Simulation summary

Formula, Symmetry, System, Functional, Remark, Result, observed
cubic CoHfSi, "F-43m, no. 216", -, PET-OMat-S (machine-learned potential), -, lowest zone-centre optic mode frequency (negative when imaginary) 199.9 1/cm, -
monoclinic SiGe, "Cm, no. 8", -, GFN1-xTB (tight binding), -, V/N 23.1 Å^3/atom, -
trigonal Ga4TeSe2S, "P3m1, no. 156", -, PBE0@PBE, -, calculated minimum direct band gap 1.641 eV, -
Pb3ZrTi2O9, Cm, -, DFT (PBE), doubtful: it includes the strain energy of another functional's geometry, formation energy per atom -2.35 eV atom⁻¹, -
monoclinic Nb4TaN5, "Cm, no. 8", (001)-plane biaxial strain: -1.5%, DFT (r2SCAN), -, calculated band-gap energy 0.00 eV, -
orthorhombic AgPAsI, "Pmm2, no. 25", -, DFT (PBEsol), -, ρ 6.224 g/cc; mean nearest-neighbour distance 2.558 Å; cell length a 3.407 Å; b-axis length 4.429 Å; lattice parameter c 6.023 Å; mean distance between the P site and its first-shell neighbors 2.291 Å, -
CaPb2TeO6, Fm-3m, -, DFT (PBEsol), -, formation energy per atom -1.64 eV atom⁻¹, -
orthorhombic indium(I) chloride (InCl), "Cmcm, no. 63", +2.4% strain applied along the [010] axis, LDA+SOC, -, calculated minimum direct band gap 1.059 eV, -
baddeleyite-type hafnium oxide, -, +3% axial strain along [010] at fixed cross-section, PET-OMAD-S (machine-learned potential), -, strain energy E_s 12.50 meV/atom; stress along the uniaxial loading direction (positive for tension) 11.45 GPa, -
tetragonal In5PAs4, "I-4, no. 82", -, SCAN, -, calculated band-gap energy 0.30 eV, -
rhombohedral AlBAsSb, "R3m, no. 160", -, PBE+D3(BJ), -, S-wave velocity of the polycrystalline material 3.443 km s⁻¹; Debye temperature from elastic constants 413.0 K, -
orthorhombic Ru2SrCaO6, "Imm2, no. 44", -, DFT (PBEsol), -, magnetic moment per atom 0.34 μ_B/atom, -
rhombohedral MnInF3, "R3m, no. 160", -, DFT (PBE), doubtful: it includes the strain energy of another functional's geometry, formation energy per atom -2.12 eV atom⁻¹, -
trigonal YSc2N3, "P-3m1, no. 164", cell parameters taken from Sc2InN3, DFT (PBE), -, mean nearest-neighbour distance 2.277 Å; mean bond length between the Y site and its 6 nearest neighbours 2.355 Å, -
wurtzite gallium arsenide, -, "ε_biax = +2.4% in the (0001) plane, all other strains zero", DFT (PBE), -, lowest zone-centre optic mode frequency (negative when imaginary) 56.12 1/cm, -
CdHg2Se3, P3m1, -, Stillinger-Weber (force field), -, lowest zone-centre optic mode frequency (negative when imaginary) 40.69 1/cm, -
antifluorite magnesium germanide, -, at a pressure of 0.5 GPa, DFT (r2SCAN), -, cell length a 6.334 Å; ρ 3.170 g/cc; mean nearest-neighbour distance 2.743 Å; shortest Mg–X distance (X in the first shell) 2.743 Å; longest Mg bond length in the first coordination shell 2.743 Å; ΔV/V -0.946 %, "Mg2Ge (CaF2 type, Fm-3m) at ambient pressure: a = 6.356 Å (X-ray powder diffraction); Mg2Ge (antifluorite, Fm-3m) at ambient pressure: density 3.08 g/cm³"
trigonal Zr2HfN3, "P-3m1, no. 164", +1% axial strain along [11-20] at fixed cross-section, PET-OMat-S (machine-learned potential), -, strain energy E_s 1.660 meV/atom; stress along the uniaxial loading direction (positive for tension) 4.342 GPa, -
Sn3Ge3N8, R3, -, DFT (PBE), -, calculated band-gap energy 0.46 eV, -
CuAu-I GaAlAs2, -, -, DFT (PBE), -, formation energy per atom -0.42 eV atom⁻¹, -
monoclinic In3GaZn2O8, "Cm, no. 8", -, DFT-LDA, -, V/N 12.1 Å^3/atom, -
monoclinic ZnMgO2, "C2/m, no. 12", -, MACE-MPA-0 (machine-learned potential), -, V/N 9.9 Å^3/atom, -
h-boron nitride, -, +1% strain applied along the [1-100] axis, vdW-DF-cx, -, V/N 8.8 Å^3/atom, unstrained BN (P63/mmc): volume 9.04 Å³/atom (diffraction)
monoclinic CoLiF4, "P21/c, no. 14", +2% strain applied along the [010] axis, DFT (PBE), -, V/N 11.2 Å^3/atom, unstrained CoLiF4 (P21/c): volume 10.61 Å³/atom (diffraction)